Simulation summary

Q: What does r2SCAN+rVV10 give for the silver tin telluride AgSn2Te4 (#166)?
A: The atomic volume is 29.5 Å^3/atom.

Task: estimate the r²SCAN result for a randomly substituted solid solution of RuxIr1−xO2 (x = 0.5) (#136).
Answer: atomic volume 10.5 Å^3/atom

Task: estimate the r2SCAN+U result for the strontium vanadium oxide SrV4O9 (#85).
Answer: atomic volume 13.3 Å^3/atom
Experiment gives it a volume of 13.19 Å³/atom (diffraction).

Q: What does r2SCAN+rVV10 give for La6CN2 (C2/m)?
A: The atomic volume is 26.4 Å^3/atom.